Calculated properties

With vdW-DF-cx, we obtain for alpha-WB an isotropic shear modulus of 210 GPa, an E_iso of 526 GPa, an aggregate Poisson's ratio of 0.254, an elastic constant C11 of 574 GPa, an elastic constant C12 of 248 GPa and an elastic constant C13 of 240 GPa. Experimentally, WB (β, orthorhombic Bf CrB-type, Cmcm) has a Young's modulus of 608 GPa. Calculations on monoclinic K3CdB5O10 [P21/c, #14] with vdW-DF2 yield a length of lattice vector a of 7.656 Å, a unit-cell edge length b of 19.392 Å, a lattice parameter c of 8.505 Å and a ∠(a, c) of 119.64 °. Calculations on nantokite (CuCl) with r2SCAN0 yield a bulk modulus of 52 GPa. Experimentally, CuCl (F-43m) has a bulk modulus of 38.1 GPa (powder, high-pressure neutron diffraction). With optB88-vdW, we obtain for tetragonal BaMn2P2 [I4/mmm, #139] an elastic constant C33 of 90.7 GPa, an elastic constant C44 of 36.3 GPa and an elastic constant C66 of 47.0 GPa. Calculations on HoAu2 [I4/mmm] with BLYP yield a volume per atom of 22 Å3/atom. Experiment gives HoAu2 (I4/mmm) a volume of 20.15 Å³/atom (diffraction). With revTPSS, we obtain for Ba2B10O17 [P-1] (remark: it relaxed far from the starting structure) a heat of formation of -2.6 eV atom⁻¹. Calculations on orthorhombic LaAu [Pnma, #62] with BEEF-vdW yield a length of lattice vector a of 7.627 Å, a unit-cell edge length b of 4.986 Å and a lattice parameter c of 6.025 Å. Experimentally, it has a = 7.605 Å (single crystal, 295 K, single-crystal X-ray diffraction, on the paper's own axes). With r2SCAN+D4, we obtain for orthorhombic CrCl2 [Pnnm, #58] a heat of formation of -1.5 eV atom⁻¹. Experimentally, it has a formation enthalpy of -395 kJ/mol (orthorhombic). With PBE0, we obtain for orthorhombic LaGaO3 an isotropic shear modulus of 89.8 GPa, an E_iso of 231 GPa, an aggregate Poisson's ratio of 0.285, an elastic constant C11 of 271 GPa, an elastic constant C12 of 111 GPa and an elastic constant C13 of 115 GPa. With RPBE, we obtain for orthorhombic CaMn2O4 [Pbcm, #57] a spin moment of manganese of 3.06 μB. In experiments on it, the ordered moment is 3.6 μB (orthorhombic, for Mn, 4.2 K). Calculations on hexagonal Cs2W3O9(TeO3) [P63, #173] with r2SCAN+D3, Reuss's bound, as under hydrostatic pressure yield a bulk modulus of 50 GPa. Calculations on bcc Fe with AM05 yield a compressional wave velocity v_p of 6.53 km s⁻¹, a transverse sound velocity v_t of 3.51 km s⁻¹ and a characteristic Debye temperature Θ of 525 K. Experimentally, it has a longitudinal speed of sound of 5.96 km/s (bulk (plate) velocity), a transverse speed of sound of 3.23 km/s (polycrystal, 293 K) and a Debye temperature of 470 K (α). With vdW-DF-cx, we obtain for α-SrSiO3 a heat of formation of -3.1 eV atom⁻¹. When SrSiO3 (C2/c) is measured, the formation enthalpy is -1633.9 kJ/mol (298 K). Calculations on monoclinic KLuW2O8 [C2/c, #15] with r2SCAN0 yield a calculated E_g (direct) of 6.28 eV. Calculations on Cd4As2Br3 [Pa-3] (on the r2SCAN+rVV10 structure) with CAM-B3LYP yield a calculated E_g (direct) of 4.31 eV. Calculations on α-MnS [Fm-3m, #225] with revPBE yield a length of lattice vector a of 5.189 Å. When MnS (Fm-3m) is measured, a = 5.224 Å (face-centred cubic). Calculations on tetragonal NbIr [P4/mmm, #123] with optB88-vdW yield a heat of formation of -0.6 eV atom⁻¹. With HSE06 hybrid DFT, we obtain for trigonal CaZn2N2 [P-3m1, #164] (geometry optimized with r2SCAN) a calculated E_g (direct) of 1.89 eV. In the lab, it shows a band gap of 1.9 eV (crystalline CaZn2N2, powder, 300 K, optical absorption). With AM05, we obtain for L21 Co2FeGe a total magnetic moment per atom of 1.3 μB per atom. Measurements on Co2FeGe (Fm-3m) find a saturation moment per atom of 1.48 μB (Heusler). With r2SCAN meta-GGA, we obtain for skutterudite CoAs3 an isotropic shear modulus of 96.9 GPa, an aggregate Poisson's ratio of 0.195, an elastic constant C11 of 273 GPa, an elastic constant C12 of 53.0 GPa, an elastic constant C13 of 53.0 GPa and an elastic constant C33 of 273 GPa. Calculations on ErPdSb [F-43m] with AM05 yield a volume per atom of 22 Å3/atom. With HSEsol, we obtain for olivine-type LiMgPO4 a static relative permittivity of 7. In experiments on LiMgPO4 (Pnma), the static permittivity is 6.4 (ceramic, microwave, sintered at 950 C for 2 h). Calculations on cubic HoPt3 [Pm-3m, #221] with DFT (PBE) yield a heat of formation of -1.0 eV atom⁻¹. Calculations on hexagonal TaMn2 [P63/mmc, #194] with BLYP yield a length of lattice vector a of 4.861 Å and a lattice parameter c of 8.024 Å. As measured, it has a = 4.86, c = 7.94 Å (MgZn2 type (C14)).